DFT results

According to PET-OMat-S+D3(BJ) (machine-learned potential), ScO2 (scandium oxide) (C2/m) (remark: without LO-TO splitting) has a maximum zone-center phonon frequency (no LO-TO splitting) of 925 cm⁻¹.

At the DFT (PBEsol) level, BAl4As5 (I-4) (remark: without LO-TO splitting) shows a maximum zone-center phonon frequency (no LO-TO splitting) of 565 cm⁻¹.

Measurements on unstrained YTaO4 (C2/c) find a highest zone-centre phonon of 825 cm⁻¹ (powder, Raman at room temperature). At the r2SCAN meta-GGA level, M-YTaO4 (uniaxial ε_[100] = +3%, ε_⊥ = 0) (remark: without LO-TO splitting) shows a maximum zone-center phonon frequency (no LO-TO splitting) of 805 cm⁻¹.

At the DFT (PBEsol) level, Hf2N2Te (P63/mmc) (remark: without LO-TO splitting) shows a maximum zone-center phonon frequency (no LO-TO splitting) of 582 cm⁻¹.

According to DFT (PBEsol), ordered Cd0.8Zn0.2O (I4) (remark: without LO-TO splitting) has a maximum zone-center phonon frequency (no LO-TO splitting) of 426 cm⁻¹.

According to HSE06 hybrid DFT, the Y-Au-Li compound Y4Au3Li (P4/mmm) (biaxial ε_∥ = -1.2%, (001) plane) (remark: without LO-TO splitting) has a maximum zone-center phonon frequency (no LO-TO splitting) of 336 cm⁻¹.

According to HSE06 hybrid DFT, SrMgAg2Zn2 (P-3m1) (remark: without LO-TO splitting) has a maximum zone-center phonon frequency (no LO-TO splitting) of 202 cm⁻¹.

At the HSE06 hybrid DFT level, Cs2MoF5 (cesium molybdenum fluoride) (P4/mmm) (biaxial ε_∥ = -0.75%, (001) plane) (remark: not the ground state; without LO-TO splitting) shows a maximum zone-center phonon frequency (no LO-TO splitting) of 509 cm⁻¹.

At the PET-MAD-S 1.6 (machine-learned potential) level, the Zr-Au-Zn compound ZrAuZn4 (P6/mmm) (biaxial ε_∥ = -0.8%, (11-20) plane) (remark: without LO-TO splitting) shows a maximum zone-center phonon frequency (no LO-TO splitting) of 236 cm⁻¹.

At the r2SCAN meta-GGA level, InMoO4F (C2/m) (uniaxial ε_[001] = +3%, ε_⊥ = 0) (remark: without LO-TO splitting) shows a maximum zone-center phonon frequency (no LO-TO splitting) of 990 cm⁻¹.

According to DFT (PBEsol), CsCaTlF4 (cesium calcium thallium fluoride) (I4mm) (remark: without LO-TO splitting) has a maximum zone-center phonon frequency (no LO-TO splitting) of 405 cm⁻¹.

According to r2SCAN meta-GGA, PbBiO2F (P21/m) (remark: without LO-TO splitting) has a maximum zone-center phonon frequency (no LO-TO splitting) of 484 cm⁻¹.